PBEsol gives Ga incorporated on the Si sublattice in ZrSiS (zirconium silicon sulfide) (P4/nmm) (12.5% Ga) a calculated gap between filled and empty levels of 0.000 eV.
HSE06@PBE predicts that a sheet of CdTeMoO6 (P-421m) (2 layers) has an electron affinity of 4.3 eV.
PBE+D3(BJ) predicts that a 2D slab of β-indium monoselenide (1 layer) has a hole mass (harmonic mean over directions) of 3.607 m_e.
PBE predicts that the (10-10) surface of wurtzite mercury telluride (16.0 Å film) has an ionization potential of 4.9 eV. In experiments on HgTe (F-43m), the ionisation energy is 5.5 eV (photoelectric threshold).
HSE06@PBE predicts that the (010) surface of Ga2InN3 (Imm2) (20.0 Å film) has a calculated smallest direct gap of 1.635 eV.
HSE06@PBE predicts that the (11-20) surface of AlAs3Ga2 (P3m1) (6.0 Å film) has a calculated smallest direct gap of 1.267 eV.
r2SCAN+D4 gives the (010) surface of monoclinic sodium hydroxide (10.1 Å film) an electron affinity of 1.1 eV.
HSE06 gives ZrO2 (zirconia) (Pca21) a calculated smallest direct gap of 5.612 eV. When ZrO2 (monoclinic, P21/c) is measured, the smallest direct gap is 5.3 eV (electron energy loss spectroscopy).